[PET-MAD-S 1.6 (machine-learned potential)] ordered Mg0.5Hg0.5Se [P-4m2]: isotropic average of the lattice thermal conductivity tensor at 300 K = 1.553 W/(m·K), basal-plane (⊥ c) lattice thermal conductivity at T = 300 K = 1.785 W/(m·K), lattice thermal conductivity in the c direction at 300 K = 1.089 W/(m·K), κ_l,avg (300 K, no isotope scattering) = 1.575 W/(m·K)
[GGA-PBEsol] zinc blende beryllium sulfide [F-43m], at 9 GPa: isotropic average of the lattice thermal conductivity tensor at 300 K = 296.6 W/(m·K), κ_l,avg (300 K, no isotope scattering) = 354.7 W/(m·K)
[PET-MAD-S 1.6 (machine-learned potential)] boron nitride [F-43m]: isotropic average of the lattice thermal conductivity tensor at 300 K = 835.9 W/(m·K), κ_l,avg (300 K, no isotope scattering) = 1662 W/(m·K) [measured: thermal conductivity 7.4 W/(cm K) (zincblende)]
[PET-MAD-S 1.6 (machine-learned potential)] rosiaite-type lead metaantimonate: isotropic average of the lattice thermal conductivity tensor at 300 K = 5.067 W/(m·K), basal-plane (⊥ c) lattice thermal conductivity at T = 300 K = 6.425 W/(m·K), lattice thermal conductivity in the c direction at 300 K = 2.353 W/(m·K), κ_l,avg (300 K, no isotope scattering) = 5.095 W/(m·K)
[GGA-PBEsol] moissanite-6H (silicon carbide), started as P63mc (form 1) (remark: doubtful: the k-mesh, or the interpolation on it, may be too coarse): isotropic average of the lattice thermal conductivity tensor at 300 K = 362.9 W/(m·K), lattice thermal conductivity in the c direction at 300 K = 265.4 W/(m·K), κ_l,avg (300 K, no isotope scattering) = 408.7 W/(m·K) [measured: thermal conductivity 4.9 W/(cm K) (6H, 298 K), thermal conductivity 273 W/(m K) (6H, single crystal, along c, 300 K, semi-insulating)]
[GGA-PBEsol] delafossite CuGaO2 [R-3m], +2% biaxial strain in the (0001) plane (remark: doubtful): isotropic average of the lattice thermal conductivity tensor at 300 K = 21.75 W/(m·K), basal-plane (⊥ c) lattice thermal conductivity at T = 300 K = 15.80 W/(m·K), lattice thermal conductivity in the c direction at 300 K = 33.67 W/(m·K), κ_l,avg (300 K, no isotope scattering) = 22.12 W/(m·K)
[PET-OMAD-S (machine-learned potential)] Hf2N2S [P-3m1], at 9 GPa: isotropic average of the lattice thermal conductivity tensor at 300 K = 22.82 W/(m·K), basal-plane (⊥ c) lattice thermal conductivity at T = 300 K = 27.76 W/(m·K), lattice thermal conductivity in the c direction at 300 K = 12.93 W/(m·K), κ_l,avg (300 K, no isotope scattering) = 23.29 W/(m·K)
[PET-OMAD-S (machine-learned potential)] rhombohedral perovskite potassium niobate, at 6 GPa: isotropic average of the lattice thermal conductivity tensor at 300 K = 10.74 W/(m·K), basal-plane (⊥ c) lattice thermal conductivity at T = 300 K = 10.62 W/(m·K), lattice thermal conductivity in the c direction at 300 K = 10.99 W/(m·K), κ_l,avg (300 K, no isotope scattering) = 10.79 W/(m·K) [measured: KNbO3 (orthorhombic, Amm2) at ambient pressure: thermal conductivity 4 W/(m K)]
[PET-MAD-S 1.6 (machine-learned potential)] AsNaSr [P-62m]: isotropic average of the lattice thermal conductivity tensor at 300 K = 2.305 W/(m·K), basal-plane (⊥ c) lattice thermal conductivity at T = 300 K = 1.996 W/(m·K), lattice thermal conductivity in the c direction at 300 K = 2.922 W/(m·K), κ_l,avg (300 K, no isotope scattering) = 2.308 W/(m·K)
[PET-OMat-S+D3(BJ) (machine-learned potential)] Bi2CaMg2 [P-3m1]: isotropic average of the lattice thermal conductivity tensor at 300 K = 3.930 W/(m·K), basal-plane (⊥ c) lattice thermal conductivity at T = 300 K = 3.779 W/(m·K), lattice thermal conductivity in the c direction at 300 K = 4.232 W/(m·K), κ_l,avg (300 K, no isotope scattering) = 3.943 W/(m·K) [measured: thermal conductivity 2.91 W/(m K) (polycrystal, 295 K, less the electrons' part, measured total less Wiedemann-Franz electronic part), thermal conductivity 2.9 W/(m K) (polycrystal, 302 K, less the electrons' part)]
[GGA-PBEsol] AlB3N4 [P6_3mc]: isotropic average of the lattice thermal conductivity tensor at 300 K = 73.76 W/(m·K), basal-plane (⊥ c) lattice thermal conductivity at T = 300 K = 62.45 W/(m·K), lattice thermal conductivity in the c direction at 300 K = 96.36 W/(m·K), κ_l,avg (300 K, no isotope scattering) = 76.00 W/(m·K)
[GGA-PBEsol] zinc blende boron arsenide, at 3 GPa: isotropic average of the lattice thermal conductivity tensor at 300 K = 1206 W/(m·K), κ_l,avg (300 K, no isotope scattering) = 1379 W/(m·K) [measured: BAs (F-43m) at ambient pressure: thermal conductivity 1500 W/(m K) (295 K, nanosecond TDTR)]
[PET-MAD-S 1.6+D3(BJ) (machine-learned potential)] sphalerite-type cadmium telluride: isotropic average of the lattice thermal conductivity tensor at 300 K = 5.427 W/(m·K), κ_l,avg (300 K, no isotope scattering) = 5.551 W/(m·K) [measured: thermal conductivity 7.5 W/(m K) (300 K)]
[PET-MAD-S 1.6 (machine-learned potential)] AsKMg [P4/nmm]: isotropic average of the lattice thermal conductivity tensor at 300 K = 4.157 W/(m·K), basal-plane (⊥ c) lattice thermal conductivity at T = 300 K = 5.392 W/(m·K), lattice thermal conductivity in the c direction at 300 K = 1.686 W/(m·K), κ_l,avg (300 K, no isotope scattering) = 4.231 W/(m·K)
[GGA-PBEsol] antifluorite lithium selenide: isotropic average of the lattice thermal conductivity tensor at 300 K = 11.28 W/(m·K), κ_l,avg (300 K, no isotope scattering) = 12.38 W/(m·K)
[PET-OMAD-S+D3(BJ) (machine-learned potential)] BaMg2Sb2 [P-3m1], +0.8% biaxial strain in the (0001) plane: isotropic average of the lattice thermal conductivity tensor at 300 K = 6.363 W/(m·K), basal-plane (⊥ c) lattice thermal conductivity at T = 300 K = 6.295 W/(m·K), lattice thermal conductivity in the c direction at 300 K = 6.499 W/(m·K), κ_l,avg (300 K, no isotope scattering) = 6.470 W/(m·K)
[PET-OMat-S (machine-learned potential)] hexagonal cadmium selenide: isotropic average of the lattice thermal conductivity tensor at 300 K = 8.493 W/(m·K), basal-plane (⊥ c) lattice thermal conductivity at T = 300 K = 8.020 W/(m·K), lattice thermal conductivity in the c direction at 300 K = 9.438 W/(m·K), κ_l,avg (300 K, no isotope scattering) = 8.674 W/(m·K) [measured: thermal conductivity 9 W/(m K) (295 K), thermal conductivity 6.2 W/(m K) (hexagonal, point group 6mm, single crystal, in the basal plane, 293 K), thermal conductivity 6.9 W/(m K) (hexagonal, point group 6mm, single crystal, along c, 293 K)]
[PET-OMAD-S (machine-learned potential)] Te2TlY [R-3m]: isotropic average of the lattice thermal conductivity tensor at 300 K = 1.138 W/(m·K), basal-plane (⊥ c) lattice thermal conductivity at T = 300 K = 1.153 W/(m·K), lattice thermal conductivity in the c direction at 300 K = 1.108 W/(m·K), κ_l,avg (300 K, no isotope scattering) = 1.139 W/(m·K)
[PET-OMat-S (machine-learned potential)] calcium metagermanate [R-3c]: isotropic average of the lattice thermal conductivity tensor at 300 K = 4.661 W/(m·K), basal-plane (⊥ c) lattice thermal conductivity at T = 300 K = 4.936 W/(m·K), lattice thermal conductivity in the c direction at 300 K = 4.112 W/(m·K), κ_l,avg (300 K, no isotope scattering) = 4.714 W/(m·K)
[PET-OMAD-S (machine-learned potential)] zinc blende cadmium sulfide [F-43m], -1.2% biaxial strain in the (001) plane: isotropic average of the lattice thermal conductivity tensor at 300 K = 16.32 W/(m·K), basal-plane (⊥ c) lattice thermal conductivity at T = 300 K = 16.07 W/(m·K), lattice thermal conductivity in the c direction at 300 K = 16.81 W/(m·K), κ_l,avg (300 K, no isotope scattering) = 17.24 W/(m·K) [measured: unstrained CdS (P63mc): thermal conductivity 20 W/(m K) (283 K, handbook value); unstrained CdS (greenockite, P63mc): thermal conductivity 14 W/(m K) (in the basal plane), thermal conductivity 16 W/(m K) (along c)]
[PET-OMAD-S+D3(BJ) (machine-learned potential)] CaMg2Sb2 [P-3m1], -0.5% biaxial strain in the (0001) plane: isotropic average of the lattice thermal conductivity tensor at 300 K = 6.377 W/(m·K), basal-plane (⊥ c) lattice thermal conductivity at T = 300 K = 6.196 W/(m·K), lattice thermal conductivity in the c direction at 300 K = 6.737 W/(m·K), κ_l,avg (300 K, no isotope scattering) = 6.452 W/(m·K) [measured: unstrained CaMg2Sb2 (P-3m1): thermal conductivity 4.55 W/(m K) (polycrystal, 295 K, laser flash)]
[PET-OMat-S (machine-learned potential)] zinc blende ZnSe [F-43m], at 1.5 GPa: isotropic average of the lattice thermal conductivity tensor at 300 K = 18.11 W/(m·K), κ_l,avg (300 K, no isotope scattering) = 19.06 W/(m·K) [measured: ZnSe (cubic, F-43m) at ambient pressure: thermal conductivity 18 W/(m K) (single crystal)]
[PET-OMat-S (machine-learned potential)] Sc2AlN3 [P-3m1]: isotropic average of the lattice thermal conductivity tensor at 300 K = 17.25 W/(m·K), basal-plane (⊥ c) lattice thermal conductivity at T = 300 K = 17.22 W/(m·K), lattice thermal conductivity in the c direction at 300 K = 17.31 W/(m·K), κ_l,avg (300 K, no isotope scattering) = 17.25 W/(m·K)
[PET-OMat-S+D3(BJ) (machine-learned potential)] BaCu2S2 [I4/mmm]: isotropic average of the lattice thermal conductivity tensor at 300 K = 2.063 W/(m·K), basal-plane (⊥ c) lattice thermal conductivity at T = 300 K = 2.112 W/(m·K), lattice thermal conductivity in the c direction at 300 K = 1.966 W/(m·K), κ_l,avg (300 K, no isotope scattering) = 2.072 W/(m·K) [measured: thermal conductivity 0.6 W/(m K) (polycrystal, 295 K, total thermal conductivity)]